Calculated properties

PBE0@PBE predicts that Mg2GeSiN4 (Pc) has a calculated band gap of 5.28 eV.

LDA gives the (010) surface of H-LaBO3 (P21/m) (5.1 Å film) an electron affinity of 3.17 eV.

PBEsol gives β-NaFeO2-type lithium gallium sulfide(100) (16.4 Å thick) a surface energy of 0.55 J/m².

PBE+D3(BJ) predicts that a sheet of TaMoSe4 (Cm) (1 layer) has a density of states within about 0.2 eV of the Fermi level of 0.599 states/eV per atom.

r2SCAN predicts that Al4Eu (I4/mmm) has a density of states within about 0.4 eV of the Fermi level of 0.537 states/eV per atom, a spin polarisation near the Fermi level of 50.48 % and a largest spin moment on one atom of 6.508 μB.

When MoAs2 (C2) is measured, the volume is 16.77 Å³/atom (diffraction). PBEsol predicts that molybdenum diarsenide (I4/mmm) has a volume of 15.8 Å³ per atom.

r2SCAN predicts that CrTi2N3 (Immm) has a net moment of 0.34 μB per atom.

LDA gives Zn2MgSe3(11-20) (P3m1) (6.1 Å thick) (remark: doubtful: it includes the strain energy of another functional's geometry) a surface energy of 0.55 J/m².

rSCAN predicts that MnGe (P213) (remark: doubtful: it includes the strain energy of another functional's geometry) has an energy of formation of -0.09 eV per atom.

PBE predicts that Cd6S3TeSe2(10-10) (P31m) (19.5 Å thick) has a surface energy of 0.23 J/m².

PBE gives the Cl_N defect in Hf2CN (P4/mmm) (1 in every 8 substituted) a density of states within about 0.4 eV of the Fermi level of 0.234 states/eV per atom.

rev-vdW-DF2 predicts that an ultrathin sheet of BiSnSbTe4 (C2/m) (layer count 1) has a mean distance to the nearest neighbour of 3.073 Å, a height between the outermost atoms of 11.28 Å, a lattice constant a of 4.374 Å and a lattice constant b of 7.587 Å.

In experiments on MnP (Pnma), the saturation moment per atom is 0.6 μB. r2SCAN gives MnP (Pnma) a net moment of 0.76 μB per atom.

SevenNet-0 (machine-learned potential) gives OsMnVZr(110) (F-43m) (4.4 Å thick) a surface energy of 1.50 J/m².

PBEsol predicts that the neutral S_i defect in aluminium sulphide (R-3c) (30-atom supercell, S-rich conditions) has a defect formation energy of 2.68 eV.

PBE gives the (110) surface of TiNiSi (F-43m) (3.9 Å film) a surface energy of 2.20 J/m².

PBEsol predicts that Al substituting for Ge (site 1 of 2) in HfZrGe2O8 (I-4m2) (1 in 6) has a substitution energy of -0.66 eV.

revPBE+D3(BJ) predicts that an ultrathin sheet of vulcanite (copper(II) telluride) (4-layer) has a work function of 4.31 eV.

PBEsol gives Bi2Ca2Sr2O(100) (Imm2) (7.2 Å thick) a mean distance to the nearest neighbour of 2.691 Å, a distance between the film's outermost nuclei of 5.115 Å and a shortest distance between two atoms of 2.237 Å.

PBE predicts that Sn substituting for Si (next to 3 Ge, 2 Si and 5 W) in W2GeSi3 (Fdd2) (1 in 12) (remark: doubtful: it includes the strain energy of another functional's geometry) has a substitution energy of 1.94 eV.

Measurements on Fe2O3 (α, corundum, R-3c) find an ordered moment of 5 μB (for Fe, approximate, neutron diffraction). PBEsol gives iron sesquioxide (R-3c) a density of states within about 0.2 eV of the Fermi level of 0.792 states/eV per atom, a spin polarisation near the Fermi level of -98.52 % and a largest spin moment on one atom of 0.939 μB.

PBE predicts that a (110) surface slab of FeCo (t ≈ 10 Å, outermost Fe atoms replaced with Hf) has a work function of 3.77 eV.

PBEsol predicts that SnAlSr (P6_3/mmc) has a volume of 27.7 Å³ per atom.

PBE gives Ga8HfNa(010) (C2/m) (6.7 Å thick) a work function of 3.93 eV.

HSE06 predicts that the (11-20) surface of GaAlPSb (P3m1) (4.1 Å film) has a calculated band gap of 2.26 eV.

PBEsol predicts that GaLiCs2H4F2 (C2/m) has a mean electron mass of 0.59 electron masses.

LDA (VWN) predicts that Fe3Co4Ni5 (Pmmm) has a density of states within about 0.4 eV of the Fermi level of 0.973 states/eV per atom, a spin polarisation near the Fermi level of -47.62 % and a largest spin moment on one atom of 2.704 μB.

PBE0 predicts that TiSnBa2O6 (Amm2) has a calculated band gap of 4.54 eV.

PBEsol predicts that NiRuSi2 (P2_1) has a lattice constant a of 4.559 Å, a lattice constant b of 4.602 Å, a lattice constant c of 4.560 Å and a β of the conventional cell of 90.03 °.

rVV10 gives Na3Y3Se2S4 (P-1) (remark: doubtful: it includes the strain energy of another functional's geometry) an energy of formation of -1.93 eV per atom.

PBEsol predicts that Zn6Te5Se (P-4m2) has an energy of formation of -0.43 eV per atom.

GLLB-SC predicts that Ga8TeSSe6 (Cm) has a hole mass (harmonic mean over directions) of 0.340 m_e.